Computed values

Calculations on Fe2BeAl [Fm-3m] (spin-paired calculation) with r²SCAN yield a formation energy of 0.20 eV/atom. Calculations on Cs2AgAsBr6 [P4mm] with r²SCAN+rVV10 yield a net magnetic moment of 0.00 μB/atom. With r²SCAN, we obtain for LaMgSn [Pnma] a volume of 28.4 Å³/atom. Calculations on Ba3Mg2(CO3)4(C2O4) [C2] with PBE0 yield a theoretical least direct gap of 6.28 eV, a density of 3.80 g/cm³ and an energy above competing phases of 43 meV/atom. As measured, NiBr2 (R-3m) has a volume of 24.21 Å³/atom (diffraction). Calculations on CdCl2-type nickel(II) bromide with r²SCAN yield a volume of 24.7 Å³/atom. With r²SCAN, we obtain for MgHfN2 [I41/amd] a shear modulus of 158 GPa and a Young's modulus of 377 GPa. With r²SCAN+rVV10, we obtain for MgGeO2(OH)2 [P21/c] a shear modulus of 116 GPa and a Young's modulus of 285 GPa. With r²SCAN+rVV10, we obtain for Tl2FeSe2 [C2/m] a formation energy of -0.39 eV/atom. With RPBE, we obtain for NaBa2CuO4 [I4/mmm] (compare: mixture) a volume in RPBE of 17.06 Å³ per atom and a formation energy in RPBE of -1.654 eV per atom. Calculations on Ca2VO4 [Fd-3m] with r²SCAN yield a density of 3.51 g/cm³, an energy above competing phases of 140 meV/atom and a cohesive energy of 5.83 eV/atom. With r²SCAN, on the structure from r²SCAN+rVV10, of the electrons alone, at long wavelengths, we obtain for sulvanite Cu3NbS4 [P-43m] a refractive index in r2SCAN of 2.509 and a birefringence in r2SCAN of 0.000. Calculations on alpha-Zn3(PO4)2 [C2/c] with r²SCAN yield a net magnetic moment of 0.00 μB/atom. With r²SCAN, we obtain for FeWO4Cl [P4/nmm] a theoretical band gap of 2.01 eV. Experimentally, LuFeO3 (Pnma) has a saturation magnetisation of 0.0119 T (orthoferrite, weak net moment). Experimentally, LuFeO3 (P63cm) has an ordered moment of 2.84 μB (for Fe, 6 K, neutron diffraction). With r²SCAN+rVV10, we obtain for LuFeO3 [Pnma] a largest atomic moment of 3.70 μB, a magnetisation of 0.00 T and a lead of parallel spins over the best other order of -228 meV per magnetic atom. With r²SCAN, we obtain for Y3MnAu5 [R-3] (remark: the magnetic order is undecided) a net magnetic moment of 0.00 μB/atom. Measurements on Tl2Hg3Se4 (C2/c) find an optical gap of 1.57 eV (at an unstated temperature). With r²SCAN+rVV10, we obtain for Tl2Hg3Se4 [C222] a theoretical band gap of 0.86 eV. With r²SCAN+U, we obtain for WMoI2Br4 [C2/m] a largest atomic moment of 2.28 μB, a magnetisation of 0.00 T and a lead of parallel spins over the best other order of -129 meV per magnetic atom. With PBE, we obtain for TiSi2-type RuAl2 a bulk modulus of 168 GPa. Calculations on SrFeO2F [Imma] with r²SCAN yield a largest atomic moment of 3.77 μB, a magnetisation of 0.00 T and a lead of parallel spins over the best other order of -217 meV per magnetic atom. With r²SCAN, we obtain for BaSc2OF6 [Cmmm] a density of 4.25 g/cm³. With r²SCAN, we obtain for AcSiO2N [Cmc21] a volume of 14.5 Å³/atom. Calculations on SrMn3O4 [R-3m] with r²SCAN+U (remark: the magnetic order is undecided) yield a largest atomic moment of 4.30 μB, a magnetisation of 0.00 T and a lead of parallel spins over the best other order of -50 meV per magnetic atom. Calculations on AlSeCl7 [R3m] with r²SCAN+rVV10 yield a theoretical band gap of 2.74 eV. With PBE, we obtain for ScCuGa [Pnma] a formation energy of -0.52 eV/atom. With r²SCAN, we obtain for KNb(CN)3 [R-3m] a density of 2.11 g/cm³, an energy above competing phases of 555 meV/atom and a cohesive energy of 5.55 eV/atom. Calculations on Mg5Cd4Bi6 [C2/m] with r²SCAN yield a formation energy of -0.12 eV/atom. Calculations on Sc6Tl2B [P-3m1] with r²SCAN yield a density of 5.87 g/cm³, an energy above competing phases of 38 meV/atom, a cohesive energy of 4.20 eV/atom and a states at Fermi level of 0.50 per eV per atom. Measurements on GaAsO4 (P3121) find a density of 4.2 g/cm³ (hexagonal, calculated from X-ray cell). With PBE, we obtain for α-quartz-type gallium arsenate a density of 3.95 g/cm³, an energy above competing phases of -82 meV/atom and a cohesive energy of 4.49 eV/atom. With r²SCAN+U, we obtain for Ac2CoAl2O7 [P-421m] a volume of 14.8 Å³/atom. With r²SCAN+rVV10, we obtain for Rb2Na3IO6 [C2/m] a density of 4.33 g/cm³, an energy above competing phases of 21 meV/atom and a cohesive energy of 3.40 eV/atom. With r²SCAN, we obtain for La2AgTl [P4/mmm] a formation energy of -0.40 eV/atom. With r²SCAN+D4, we obtain for P2S6Br2 [C2] a volume of 32.5 Å³/atom.